According to r²SCAN, sternbergite (AgFe2S3) has a formation energy from the elements of -0.50 eV per atom.
At the r²SCAN level, Zn4BeS5 (I-4m2, No. 119) shows a formation energy from the elements of -1.01 eV per atom.
At the r²SCAN level, thallous iodate (R3m, No. 160) shows a formation energy from the elements of -0.56 eV per atom. When TlIO3 (R3m) is measured, the formation enthalpy is -0.5542 eV/atom (298.15 K, evaluated thermochemical data).
According to r²SCAN, Sr5Pt2Ag (I4/mcm, No. 140) has a formation energy from the elements of -0.60 eV per atom.